DFT results

| Compound | Space group | System | Theory | Remark | Volume [Å³/atom] | experiment |
|---|---|---|---|---|---|---|
| CrO6W | P4/mmm | at p = 3 GPa | GGA-PBEsol | doubtful | 12.5 | - |
| LiCo2GaO4 | C2/m | at 16 GPa | PET-OMAD-S (machine-learned potential) | - | 8.0 | - |
| ordered Sc0.5In0.5N | R-3m | uniaxially strained by +1.5% along [0001] | PET-MAD-S 1.6 (machine-learned potential) | - | 12.0 | - |
| Hf3NbO8 | P-4m2 | +0.8% (110) biaxial strain | PET-MAD-S 1.6 (machine-learned potential) | - | 11.0 | - |
| ordered AlAs0.5Sb0.5 | R3m | - | GGA-PBE | - | 26.8 | - |
| Tc | Fm-3m | - | r²SCAN | - | 14.2 | Tc (P63/mmc): volume 14.30 Å³/atom (diffraction) |
| w-InN | - | - | PET-OMat-S (machine-learned potential) | - | 16.1 | volume 15.39 Å³/atom (diffraction) |
| BiCeLi | F-43m | - | GGA-PBEsol | - | 25.2 | - |